When In₃VTi₄ in I4/mmm, #139 is calculated with PBEsol, the mean atomic volume is 17.4 Å³ per atom. We ran HSE06+D3 on CuC2N3 in Cmcm (+1% uniaxial strain along [001]) (remark: doubtful) and found that its hole conductivity effective mass (directional harmonic mean) is 1.010 m₀. When PbSi4O9 in P-6c2 is calculated with TM, the E_form is -2.63 eV atom⁻¹. When Ge₂RhSe₂Te₂ in C2/m, #12 is calculated with mBEEF (remark: doubtful: it includes the strain energy of another functional's geometry), the E_form is -0.25 eV atom⁻¹. When ordered Ge₀.₈₇₅Si₀.₁₂₅ in P-4m2, #115 (uniaxially strained by +2% along [100], zero transverse strain) is calculated with PET-OMAD-S (machine-learned potential) (remark: without LO-TO splitting), the ω_max(Γ) is 372 cm^-1. We ran r2SCAN on AgBi3O6 in P2/m and found that its mean atomic volume is 15.3 Å³ per atom. When NiTa₂Si₂ in P4/mbm, #127 is calculated with PBEsol, the density of states N(E) averaged over approximately EF ± 0.2 eV is 0.572 states/eV per atom, the G_VRH is 98.15 GPa, the Young's modulus (Voigt–Reuss–Hill average) is 256.0 GPa, the elastic tensor component C11 is 317.1 GPa, the elastic tensor component C12 is 136.0 GPa and the elastic tensor component C13 is 194.6 GPa. Measurements on TaNO (C2/m) find a volume of 13.51 Å³/atom (diffraction). We ran CHGNet 0.3.0 (machine-learned potential) on TaNO in C2/m and found that its mean atomic volume is 13.7 Å³ per atom. When PtPdSi in Amm2 (+3% uniaxial strain along [100], other dimensions held) is calculated with r2SCAN, the density of states N(E) averaged over approximately EF ± 0.2 eV is 0.217 states/eV per atom, the E_strain is 8.157 meV per atom and the uniaxial stress σ (positive in tension) is 5.949 GPa. When Ca₂SrN₂ in P-3m1, #164 is calculated with PET-MAD-S 1.6 (machine-learned potential), the E_form is -0.85 eV atom⁻¹. When AlV₂C in R3m, #160 is calculated with r2SCAN, the mean atomic volume is 11.8 Å³ per atom. When CoFe (Pm-3m) is measured, the saturation moment per atom is 2.42 μB (ordered alloy). We ran PBEsol+SOC on CoFe in R-3m, #166 and found that its magnetic moment per atom is 1.94 μ_B/atom. When TiBa₂GeO₆ in P4/mmm, #123 is calculated with PBEsol, the photon energy at which the absorption coefficient reaches 10 μm⁻¹ is 3.039 eV, the reflectivity at 589 nm is 20.50 %, the optical constant n at 589 nm is 2.655, the extinction coefficient at 589 nm is 0.000, the optical constant n at 193 nm is 2.354 and the extinction coefficient at 193 nm is 0.558. When ZnAu₃Y₄ in P4/mmm, #123 (ε_biax = -3% in the (001) plane) is calculated with HSE06, the calculated band-gap energy is 0.00 eV. We ran MS1 on Pb₂Cu₂Ce in I4/mmm, #139 and found that its mean atomic volume is 22.6 Å³ per atom. We ran PBEsol on MoAgLiO₄ in I-4, #82 and found that its bulk elastic modulus is 39 GPa. When Co₂LiIO₆ in R3, #146 (ε_biax = +1.5% in the (10-10) plane) is calculated with HSE06, the calculated direct band gap is 2.258 eV, the E_strain is 3.166 meV per atom and the half-trace of the in-plane stress tensor (compression negative) is 3.593 GPa. We ran PET-OMat-S (machine-learned potential) on GaPbPt₄Y₂ in P-3m1, #164 and found that its bulk elastic modulus is 112 GPa. When Al₃NiFe₂ in P4/mmm, #123 (with the lattice vectors of Fe₂IrAl₃) is calculated with PBEsol+SOC, the density of states N(E) averaged over approximately EF ± 0.2 eV is 0.815 states/eV per atom, the largest on-site spin moment is 0.599 μ_B and the maximum absolute site-resolved orbital moment m_orb is 0.039 μ_B. When Ru₂GdGeC in Cmcm, #63 is calculated with PBEsol, the magnetic moment per atom is 1.41 μ_B/atom. As measured, ZnS (wurtzite, P63mc) has a hole mass of 0.6 m_e. When ZnS in P3m1, #156 is calculated with PBEsol, the hole conductivity effective mass (directional harmonic mean) is 0.376 m₀. We ran PBEsol on Ga₄Ti₂Er in I4/mmm, #139 (ε_biax = +0.5% in the (001) plane) (remark: doubtful: the cell may not be fully relaxed) and found that its half-trace of the in-plane stress tensor (compression negative) is 1.455 GPa. We ran PBEsol on Ni2Au2Sn3 in Amm2 and found that its bulk elastic modulus is 100 GPa. When HfPd2CoSi4 in Pm is calculated with r2SCAN, the density is 7.989 g/cm³, the mean nearest-neighbor separation is 2.365 angstrom, the unit-cell parameter a is 5.676 angstrom, the lattice constant b is 3.674 angstrom, the c-axis lattice parameter is 5.715 angstrom and the interaxial angle β in the conventional cell is 101.1 deg.